Computed values

With an optimally tuned hybrid with spin-orbit coupling, we obtain for chalcopyrite CuBSe2 (I-42d, tetragonal) a theoretical band gap of 2.5 eV.
With r²SCAN, we obtain for CuAu2RhO4 (R-3m, rhombohedral) a theoretical band gap of 0.0 eV.
With r2SCAN+rVV10, we obtain for Na2FeCuAs2 (Ibam, orthorhombic) a theoretical band gap of 0.0 eV.
Calculations on MnCrO4 (Imma) with r2SCAN+U yield a theoretical band gap of 0.0 eV.
Calculations on stibnite Sb2S3 with HSE06 yield a theoretical band gap of 1.8 eV. Measurements on it find a band gap of 1.7 eV (orthorhombic, 300 K).
Calculations on IrTeCl (P213, cubic) with r2SCAN+D4 yield a theoretical band gap of 0.1 eV.
With HSE06, we obtain for K2HfI6 (C2/m, monoclinic) a theoretical band gap of 3.1 eV.
Calculations on MgPd(CN)2 (R-3m) with HSE06 yield a theoretical band gap of 0.0 eV.
Calculations on LiBaAsP6 (P21/m, monoclinic) with an optimally tuned hybrid with spin-orbit coupling yield a theoretical band gap of 2.5 eV.
Calculations on NaScF4 (P3, trigonal) with r²SCAN yield a theoretical band gap of 6.8 eV.
Calculations on hexagonal BiPO4 (P3121, trigonal) with r²SCAN yield a theoretical band gap of 4.9 eV. When BiPO4 (phase not stated) is measured, the band gap is 3.85 eV.
Calculations on Mg7Zr3As4Se6 (R-3m, rhombohedral) (no spin) with r2SCAN+rVV10 yield a theoretical band gap of 0.0 eV.
With r²SCAN, we obtain for HBO2 (P41, tetragonal) a theoretical band gap of 7.1 eV.
With r2SCAN+U, we obtain for KFe3TiO7 (P312, trigonal) a theoretical band gap of 2.8 eV.
With r2SCAN+U, we obtain for MnTcI2Br4 (C2, monoclinic) a theoretical band gap of 1.3 eV.
With HSEsol, we obtain for Cs2PbO3 (Cmcm, orthorhombic) a theoretical band gap of 3.0 eV.
With HSE06, we obtain for Cu2CdSnTe4 (I-42m, tetragonal) a theoretical band gap of 0.7 eV.
With r2SCAN+rVV10, we obtain for AgNbSe2 (P63mc, hexagonal) a theoretical band gap of 0.0 eV.
With HSE06, we obtain for ordered Au2Se0.5S0.5 (P-43m, cubic) a theoretical band gap of 3.1 eV.
Calculations on LiVBr3 (R-3c) with PBE yield a theoretical band gap of 0.9 eV.
With HSE06, we obtain for Rb4Sn9 (I4mm, tetragonal) a theoretical band gap of 1.6 eV.
With r2SCAN+rVV10, we obtain for Sr2SbI (Fd-3m, cubic) a theoretical band gap of 1.3 eV.
Calculations on LiBO2 (P21/c) with HSE06 yield a theoretical band gap of 7.4 eV. Measurements on LiBO2 (P21/c) find an optical gap of 7.56 eV (vacuum-UV transmission cutoff).
With HSE06, we obtain for Ra2LaNbO6 (C2/m, monoclinic) a theoretical band gap of 4.5 eV.